- CaCu2O3 (space group Cmmm): r2SCAN-L atomic volume 12 Å3/atom
- Cl5FFr2GaNa (space group I4mm), +5.4% shear strain between [110] and [001]: DFT-HSE06 calculated energy band gap 4.4 eV
- Cd2HgMgS4 (space group Amm2): r2SCAN+D3(BJ) calculated direct gap Eg,dir 1.315 eV
- AgS8Sc5 (space group F-43m): optB86b-vdW (remark: doubtful: it includes the strain energy of another functional's geometry) formation energy from the elements -1.9 eV per atom
- GaKS4Sn (space group I-4), +1.5% biaxial strain in the (001) plane: DFT-r2SCAN calculated direct gap Eg,dir 2.837 eV [experimental value: unstrained GaKS4Sn (cubic, Pa-3): band gap = 2.1 eV]
- thorium nitride fluoride (space group R-3m), +2.25% biaxial strain in the (0001) plane: DFT-HSE06 (remark: doubtful: two programs disagree under PBEsol) minimum first-shell distance around F 2.608 Å
- NbPt2 (space group Immm), -0.8% biaxial strain in the (001) plane: DFT-PBEsol atomic volume 15 Å3/atom [experimental value: unstrained NbPt2 (Immm): volume = 15.60 Å³/atom (diffraction)]
- Al2GaInSSeTe2 (space group Cm): optB86b-vdW (remark: doubtful: it includes the strain energy of another functional's geometry) formation energy from the elements -0.5 eV per atom
- AsCo2S2Sb (space group P21): HISS (remark: without LO-TO splitting) highest optical phonon frequency at Γ 422 cm^-1
- Hf2MoPt (space group Fm-3m): PET-OMAD-S (machine-learned potential) (remark: without LO-TO splitting) highest optical phonon frequency at Γ 189 cm^-1
- copper(II) hexafluorotitanate (space group Fm-3m): DFT-PBEsol magnetic moment 0.1 μB per atom
- MnFeIrSn (space group Pmmm): DFT-PBEsol formation energy from the elements 0.0 eV per atom